Simulation summary

r2SCAN+rVV10 gives rhombohedral Bi2Te3 [R-3m] a V/N of 35.0 Å³/atom. Measurements on it find a volume of 33.87 Å³/atom (diffraction).

r2SCAN+D4 predicts that Sb4Se3 [R-3m] has a V/N of 28.7 Å³/atom.

r2SCAN+U+rVV10 predicts that MnCrO6Se [P21] has a V/N of 12.6 Å³/atom.

DFT-r2SCAN gives Ga5Pt2Ba [Immm] a V/N of 19.9 Å³/atom.

DFT-r2SCAN gives Ni13Ga3Ge6 [P3121] a V/N of 12.0 Å³/atom.

r2SCAN+rVV10 gives InPt3Mg2 [Cmmm] a V/N of 16.0 Å³/atom.

r2SCAN+rVV10 gives CdAg6Cl8 [Fm-3m] a V/N of 22.1 Å³/atom.

r2SCAN+rVV10 gives Zr2ScTe4 [C2/m] a V/N of 27.5 Å³/atom.

DFT-r2SCAN gives ZrHf3O8 [P1] a V/N of 11.2 Å³/atom.

r2SCAN+rVV10 gives 1T-ZrTe2 [P-3m1] a V/N of 30.9 Å³/atom.

DFT-r2SCAN gives double perovskite RuLa2NaO6 a V/N of 13.3 Å³/atom. In experiments on it, the volume is 13.24 Å³/atom (diffraction).

DFT-r2SCAN gives HfZr4N [P63/mmc] a V/N of 19.8 Å³/atom.